Computed values

We ran r2SCAN+rVV10 on RaBa2SrCe3ThAs8 (C2/m, No. 12) and found that its heat of formation is -1.48 eV/atom. We ran r2SCAN on CuTa3O8 (Ibam) (temperature: 300) and found that its lattice thermal conductivity along [001] at room temperature obtained by solving the BTE with r2SCAN force constants is 3.51 W/mK. We ran HSE06 on CaNiCo2O6 (Cmcm, No. 63) and found that its calculated min. direct gap is 2.90 eV. When the (010) surface of Ag2Br (Cmcm) is calculated with r2SCAN+rVV10, the WF is 5.82 eV. When NaLaFe6Pt2Sb24 (R-3, No. 148) (temperature: 300) is calculated with r2SCAN, the lattice thermal conductivity along [001] at room temperature obtained by solving the BTE with r2SCAN force constants is 3.16 W/mK. When ZrBr2 (R-3m, No. 166) is calculated with r2SCAN+rVV10, the calculated VBM–CBM gap is 0.78 eV. When Y3GaN (Pm-3m, No. 221) is calculated with r2SCAN, the calculated VBM–CBM gap is 0.00 eV. When Sc3TiRu4 (Im-3m, No. 229) is calculated with r2SCAN, the D_calc is 7.72 g cm⁻³, the energy above the convex hull of competing phases is 21 meV/atom and the DOS at the Fermi level is 0.66 per eV per atom. When BN (P42/mcm) is calculated with HSEsol, the calculated VBM–CBM gap is 3.34 eV. In experiments on BN (P63/mmc), the optical gap is 5.96 eV (deep-UV photoluminescence). We ran r2SCAN on AgAlGe2As4 (I-4, No. 82) and found that its D_calc is 5.13 g cm⁻³, its energy above the convex hull of competing phases is 64 meV/atom and its atomization energy per atom is 3.34 eV/atom. We ran PBEsol on ZrCoP (Pnma, No. 62) and found that its G-modulus is 128 GPa and its Young's modulus E is 321 GPa. When LuCu6Ta7O22 (P2/c, No. 13) is calculated with r2SCAN+U, the D_calc is 8.38 g cm⁻³ and the energy above the convex hull of competing phases is 37 meV/atom. We ran r2SCAN+rVV10 on V2WSe3S3 (P63cm, No. 185) and found that its D_calc is 5.97 g cm⁻³, its energy above the convex hull of competing phases is 72 meV/atom and its atomization energy per atom is 4.80 eV/atom. When CaGeN2 (Pna21, No. 33) is calculated with HSE06, the calculated min. direct gap is 4.21 eV and the calculated SOC-corrected band gap is 4.21 eV. We ran r2SCAN on Ti3Pd2CuO (Fd-3m, No. 227) and found that its magnetic moment per atom is 0.00 μB/atom. When BiMgSiF9 (R3c, No. 161) is calculated with rev-vdW-DF2, the magnetic moment per atom is 0.00 μB/atom. When BeSnP2 (P-4m2, No. 115) is calculated with r2SCAN, the r2SCAN electronic dielectric constant is 9.87. We ran HSE06+D3 on PbPTe3 (R-3, No. 148) and found that its calculated VBM–CBM gap is 1.27 eV. When MoTeSe (P63mc) is calculated with r2SCAN+rVV10, the G-modulus is 33 GPa and the Young's modulus E is 80 GPa. We ran HSE06 on SbBO3 (Pc, No. 7) and found that its calculated VBM–CBM gap is 4.74 eV. We ran r2SCAN+U on Ni7GeO12 (R3, No. 146) and found that its atomic volume is 9.2 Å3/atom. We ran r2SCAN on the (10-14) surface of CuPdAl2O4 (R-3m) and found that its surface energy γ is 1.20 J m-2. We ran r2SCAN on CdAs2 (Pna21) and found that its heat of formation is -0.14 eV/atom. In experiments on CdAs2 (I4122), the formation enthalpy is -4.2 kcal/mol (298 K). We ran r2SCAN+D4 on ThPo5 (Cmcm) and found that its magnetic moment per atom is 0.00 μB/atom.